With MACE-MPA-0 (machine-learned potential), we obtain for tetragonal cadmium zinc oxide Cd$_{3}$ZnO$_{4}$ (I4/mmm) a mean atomic volume of 12.8 Å^3/atom.
With SG4, we obtain for RbKSb2S4 (C2) a mean atomic volume of 31.0 Å^3/atom.
With HSE, we obtain for orthorhombic intermetallic Ti$_{3}$MoIr$_{2}$ (Cmmm) a mean atomic volume of 14.8 Å^3/atom.
With Stillinger-Weber (force field), we obtain for rhombohedral Zn$_{2}$Cd$_{3}$Se$_{2}$Te$_{3}$ (R3m) (biaxial ε$_{∥}$ = +1.5%, (0001) plane) a mean atomic volume of 29.7 Å^3/atom.
Calculations on rhombohedral Nb$_{2}$CSb (R$\bar{3}$m) with LAK yield a mean atomic volume of 16.9 Å^3/atom.
With MACE-MPA-0 (machine-learned potential), we obtain for tetragonal intermetallic Hf$_{2}$Pd (I4/mmm) a mean atomic volume of 19.5 Å^3/atom. Experiment gives it a volume of 19.48 Å³/atom (diffraction).
With r²SCAN, we obtain for CdZnS2 (P3m1) a mean atomic volume of 22.4 Å^3/atom.
With HSE, we obtain for tetragonal indium bismuth antimonide In$_{4}$BiSb$_{3}$ (I4mm) (at a pressure of 1.5 GPa) a mean atomic volume of 28.2 Å^3/atom.